Computed values

Compound; Space group; System; Functional; Result; experimental value
GeIBr2; C2/m; -; rVV10; conduction-band effective mass 0.88 m_0; -
ReSTe; F-43m; -; HISS; V/N 21.1 Å³ per atom; volume 21.11 Å³/atom (296 K, diffraction)
Ti2GeC MAX phase; P6_3/mmc; -; DFT-PBEsol; near-Fermi-level density of states (DOS, window half-width ≈ 0.2 eV) 0.389 states/eV per atom; -
Pd2Ni; I4/mmm; under uniaxial strain of +3% in the [001] direction, other dimensions fixed; EAM (force field); "strain-induced change in total energy 7.439 meV per atom; stress along the uniaxial loading direction (positive for tension) 5.718 GPa"; -